orthorhombic GeSi2O6 [C222, #21], -1.2% biaxial strain in the (001) plane by PBEsol => length of lattice vector a 5.081 Å, unit-cell parameter b 8.936 Å, cell length c 5.750 Å, mass per unit volume 2.859 g/cm³, average nearest-neighbor distance 1.628 Å, minimum first-shell coordination distance d_min of Si 1.611 Å
trigonal In2AgAu2 [P3m1, #156], at 4 GPa by PBE+D3(BJ) (remark: doubtful) => density of electronic states g(E) within roughly 0.2 eV on either side of the Fermi level 0.346 states/eV per atom
TaNb3As2P2 [Pmm2], +1.2% uniaxial strain along [001] by r2SCAN => density of electronic states g(E) within roughly 0.2 eV on either side of the Fermi level 0.152 states/eV per atom, energy relative to the unstrained structure 1.304 meV/atom, uniaxial stress σ (positive in tension) 2.254 GPa
tetragonal Bi2O2Se (bismuth oxyselenide) [I4/mmm, #139], -0.8% biaxial strain in the (001) plane by PBEsol => energy relative to the unstrained structure 1.699 meV/atom, direction-averaged in-plane stress σip (positive for tension) -1.709 GPa
rhombohedral ordered Si2.5Sn0.5C2 [R3m, #160] by GFN1-xTB (tight binding) => wavenumber of the lowest-lying optical phonon at the Brillouin zone centre (negative if imaginary) 72.60 cm-1
6R-TaS2 [R3m], started as R3m (form 2) by PBE+D3(BJ) => volume per atom 18.5 A^3/atom; vs measured: TaS2 (Fmm2): volume 35.06 Å³/atom (diffraction)
hexagonal WS2 (tungsten disulfide) [P6_3/mmc, #194], +2.4% biaxial strain in the (0001) plane by GFN1-xTB (tight binding) => theoretical minimum direct band gap 1.775 eV; vs measured: unstrained WS2 (P63/mmc): smallest direct gap 2.0 eV (300 K, A exciton transition energy, exciton binding not added)
rhombohedral ZnCd4Mg2Se7 [R3m, #160] by PET-OMAD-S (machine-learned potential) => compression modulus 51 GPa